Computed values

arsenopyrite FeAsS (under an applied pressure of 3 GPa) was studied in TPSSh, where its calculated band gap equals 1.3 eV. When FeAsS (P21/c) at ambient pressure is measured, the band gap is 0.78 eV.
Within PBEsol, rhombohedral Sb6WO12 in #148 is found to have a mean electronic relative permittivity of 5.878, a long-wavelength refractive index (mean over directions) of 2.424 and a birefringence (extraordinary less ordinary index) of 0.095.
tetragonal intermetallic CaHf2Ir2 in #139 (lattice fixed to that of CaNb2Ir2) was studied in HISS, where its density of states within about 0.2 eV of the Fermi level equals 0.525 states/eV per atom.
Pb4CdSTe4 in R-3m (at 6 GPa) was studied in CHGNet 0.3.0 (machine-learned potential), where its lowest optical phonon at the zone centre (negative if imaginary) equals 23.59 cm⁻¹.
tetragonal La2Rh4NiPdB2 in #139 was studied in MACE-MPA-0 (machine-learned potential), where its shear modulus (Hill average) equals 43.28 GPa, its Young's modulus (Hill average) equals 118.1 GPa, its highest zone-centre vibration of the computed cell equals 501.9 cm⁻¹, its energy of mixing from LaRh2NiB and LaRh2PdB in the P4/mmm structure equals 2.351 meV/atom, its Poisson's ratio (Hill average) equals 0.364 and its longitudinal speed of sound in a polycrystal equals 4.658 km/s.
Within PBEsol, Ti3Ni2Ag3 in P-62m is found to have an energy of formation of -0.2 eV per atom.
Within r2SCAN, Cd3BeSeTe3 in Pmm2 is found to have an energy of formation of -0.6 eV per atom.
tetragonal KTlH2I4 in #97 was studied in B3LYP, where its calculated smallest direct gap equals 4.303 eV.
GeSi5 in P3m1 (-0.75% biaxial strain in the (0001) plane) was studied in PBEsol on HSE06 bands + SOC, where its hole mobility at 300 K (mean over directions) equals 1454 cm²/(V s), its hole mobility at 300 K (in the strained plane, on average) equals 1924 cm²/(V s) and its hole mobility at 300 K (normal to the strained plane) equals 513.7 cm²/(V s).
tetragonal hafnium nickel silicide (HfNiSi) in #129 was studied in HISS, where its volume equals 15 Å³ per atom.
orthorhombic intermetallic Pd3Pt5Ag in #44 was studied in r2SCAN+SOC, where its density of states within about 0.4 eV of the Fermi level equals 1.271 states/eV per atom.
Within PBEsol, tetragonal beryllium oxide (BeO) in #136 (+1.5% biaxial strain parallel to (110)) (remark: without LO-TO splitting) is found to have a top optical phonon of 946 cm⁻¹. Measurements on unstrained BeO (bromellite, P63mc) find a highest zone-centre phonon of 1097 cm⁻¹ (Raman).
hexagonal intermetallic ZrAuIn in #194 was studied in MS0, where its density of states within about 0.2 eV of the Fermi level equals 0.292 states/eV per atom.
RbNa2SbO4 in I-42m (+1% biaxial strain in the (001) plane) was studied in r2SCAN, where its calculated band gap equals 3.3 eV.
tetragonal AlBAs2 in #115 (+0.75% biaxial strain parallel to (001)) was studied in HSE06, where its calculated band gap equals 1.2 eV.
Within vdW-DF3-opt1, trigonal thallium selenide (Tl2Se) in #164 (remark: without LO-TO splitting) is found to have a top optical phonon of 100 cm⁻¹.
orthorhombic ZnGeO3 in #51 was studied in r2SCAN+rVV10, where its lowest optical phonon at the zone centre (negative if imaginary) equals -35.80 cm⁻¹.
orthorhombic ordered Zr0.5Ti0.5O2 in #26 was studied in HSE06, where its calculated smallest direct gap equals 4.660 eV. Experiment gives Zr0.5Ti0.5O2 (alloy, Pbcn) a band gap of 3.65 eV (diffuse reflectance at room temperature).
Within r2SCAN, tetragonal intermetallic W2RuIr in #139 is found to have a density of 18.53 g/cm³, a mean distance to the nearest neighbour of 2.749 Å, a lattice constant a of 3.917 Å, a lattice constant c of 7.718 Å and a mean distance from the Ir site to its 12 nearest neighbours of 2.756 Å.
Within MS-PBEl, tetragonal Rb2TeO2F4 in #87 (-1.6% [001] uniaxial strain) is found to have an energy relative to the unstrained cell of 0.463 meV/atom and a uniaxial stress, positive in tension of -0.256 GPa.
tetragonal intermetallic ZrNbRe2 in #123 (under +2.25% shear between [100] and [001]) was studied in HSE06, where its density of states within about 0.2 eV of the Fermi level equals 0.479 states/eV per atom, its mean Fermi velocity equals 6.190 10⁵ m/s, its energy relative to the unstrained cell equals 2.318 meV/atom and its shear stress equals 2.012 GPa.
Within HSE06, Mg2ScCu3 in P4/mmm is found to have a bulk modulus of 71 GPa.
Within HSE06, scheelite-type CaWO4 is found to have a calculated band gap of 5.6 eV.
RbKS in P42/mmc was studied in r2SCAN, where its mean electron mass equals 0.37 electron masses.